Calculated properties

Task: estimate the HSE06 result for the (010) surface plane of Al5InAs6 in #8 (6.1 Å thick film).
Answer: calculated VBM–CBM gap 0.85 eV

Task: estimate the r²SCAN result for Al2InGaSe4 in #23.
Answer: ρ 4.602 g/cm3, ⟨d_NN⟩ 2.576 angstrom, a-axis lattice constant 6.165 angstrom, b 8.042 angstrom, unit-cell edge length c 8.069 angstrom and average distance from In to its 4 nearest neighbors 3.233 angstrom

Q: What does r²SCAN give for N_{O} (next to 2 Nb) in K2SbNbO6 in #38 (x_N = 16.7%)?
A: The net μ_spin per cell is 1 Bohr magnetons and the maximum atom-resolved spin moment is 0.606 Bohr magnetons.

Q: What does LDA give for ordered GaAs0.5Sb0.5 in #160?
A: The electronic DOS in a window of about ±0.4 eV centered on the Fermi energy is 0.043 states/eV per atom.

Q: What does PBE+D3(BJ) give for Sb substituting for Se (site 3 of 3) in InGa3TeSe3 in P3m1 (1 in 12) (remark: doubtful: the moment doesn't fit the electron count, so bands are partly filled on this k-mesh)?
A: The calculated E_LUMO − E_HOMO is 0.000 eV.

Task: estimate the PBE result for the (0001) surface plane of CrSi2-type TaGe2 (13.6 Å thick film).
Answer: electronic DOS in a window of about ±0.2 eV centered on the Fermi energy 0.625 states/eV per atom

Task: estimate the optB88-vdW result for Mg2GeSiO6 in R3.
Answer: calculated widest DOS gap near the Fermi level E_F 4.788 eV and calculated E_LUMO − E_HOMO 4.788 eV

Task: estimate the PBE+D3(BJ) result for a two-dimensional crystal of ZrMoS4 in #8 (2 layers thick).
Answer: cleavage energy 0.55 J/m²

Q: What does PBE give for GeSi5 in #12?
A: The average distance from Ge to its 4 nearest neighbors is 2.427 angstrom.

Task: estimate the PET-OMat-S (machine-learned potential) result for LaCo4Zn in P-6m2.
Answer: V/N 15.0 Å³ per atom

Q: What does LDA give for SnGe3I8 in R-3m?
A: The bulk modulus is 19 GPa.

Q: What does PBE give for Li2Ag in #160?
A: The V/N is 17.6 Å³ per atom.

Q: What does PBE give for B19 MoIr in Pmma?
A: The ΔE_f is -0.34 eV/atom.

Task: estimate the PBEsol result for KNaMn2Fe2As4 in #35.
Answer: ρ 5.294 g/cm3, ⟨d_NN⟩ 2.527 angstrom, a-axis lattice constant 5.165 angstrom, b 13.70 angstrom, unit-cell edge length c 5.171 angstrom and average distance from K to its 20 nearest neighbors 3.575 angstrom

Task: estimate the PBEsol result for Ge_{P} (site 3 of 7) in Ga4Al4P7As in #156 (x_Ge = 4.76%).
Answer: a-axis lattice constant 3.867 angstrom, unit-cell edge length c 25.58 angstrom, ⟨d⟩ from the doped site to its 4 NNs 2.417 angstrom and ΔV_atom/V_atom 0.530 %

Task: estimate the PBEsol result for Sn_{Al} in Al2Cu in #71 (1 out of 18).
Answer: substitution energy 0.85 eV

Task: estimate the r²SCAN result for the (100) surface plane of Li2ScInO4 in #119 (10.6 Å thick film).
Answer: ionization energy 5.44 eV

Task: estimate the LDA result for ScAlO3 in R32.
Answer: calculated VBM–CBM gap 4.32 eV

Q: What does PBEsol give for neutral S_{Hg} in CdHgZn2S4 in #160 (32-atom supercell)?
A: The mean outward relaxation of the nearest neighbours around the defect is -0.079 angstrom and the largest displacement of a host atom is 0.718 angstrom.

Q: What does LDA give for the (010) surface plane of ordered Si0.5Ge0.5 in #8 (6.0 Å film with H-terminated surfaces)?
A: The ionization energy is 4.59 eV.

Q: What does PBEsol give for Ir3Te5Se in #8?
A: The electronic DOS in a window of about ±0.4 eV centered on the Fermi energy is 0.231 states/eV per atom and the IrTe2–IrSe2 mixing energy (C2/m endmembers as reference) is -2.892 meV/atom.

Q: What does WC give for neutral V_{S} in Ag2GaAlS4 in #82 (32-atom simulation cell, with respect to the elemental phases) (remark: doubtful: it includes the strain energy of another functional's geometry)?
A: The formation energy is 2.27 eV.

Task: estimate the LDA result for MoCuAl4 in #139.
Answer: electronic DOS in a window of about ±0.4 eV centered on the Fermi energy 0.170 states/eV per atom

Task: estimate the LDA result for delta-HfN.
Answer: ν_VRH 0.259, polycrystalline longitudinal sound velocity 6.172 km/s, transverse elastic wave velocity in the polycrystal 3.518 km/s and Θ_D (elastic) 521.5 K
In experiments on HfN (Fm-3m), the Poisson's ratio is 0.28 (sound velocity) and the Debye temperature is 291 K (NaCl type, 298 K, diffraction, X-ray Debye-Waller factors).

Q: What does LDA give for the (11-20) surface of InAl2Sb3 in P3m1 (6.6 Å film)?
A: The γ_surf is 0.65 J/m².

Task: estimate the PBEsol result for HfSiO4 in #65 (remark: doubtful: it includes the strain energy of another functional's geometry).
Answer: ΔE_f -3.06 eV/atom
Experiment gives HfSiO4 (hafnon (zircon structure), I41/amd) a formation enthalpy of -2050.6 kJ/mol (298 K, drop solution calorimetry).

Q: What does PBEsol give for the (11-20) surface of In3AlP4 in P3m1 (10.2 Å film)?
A: The calculated VBM–CBM gap is 1.47 eV.
When In3AlP4 (alloy, P63mc) is measured, the band gap is 2.05 eV (nanostructure, 300 K, cathodoluminescence).

Task: estimate the LDA result for Hf_{Nb} in NbW2CrP2 in #99 (1 out of 4).
Answer: electronic DOS in a window of about ±0.4 eV centered on the Fermi energy 0.561 states/eV per atom

Task: estimate the LDA result for Al_{Si} (site 4 of 4) in Zr3Si5C8 in #81 (1 out of 10).
Answer: substitution energy 0.21 eV

Task: estimate the LDA result for the (11-20) surface plane of GaBSb2 in #160 (8.0 Å thick film).
Answer: ionization energy 4.75 eV

Task: estimate the EAM (force field) result for AlFe3Co2Ni2 in I4mm.
Answer: transverse elastic wave velocity in the polycrystal 2.756 km/s and Θ_D (elastic) 403.2 K

Q: What does PBE give for the (100) surface plane of D022 TiAl3 in #139 (9.5 Å thick film) (remark: doubtful: it includes the strain energy of another functional's geometry)?
A: The γ_surf is 1.80 J/m².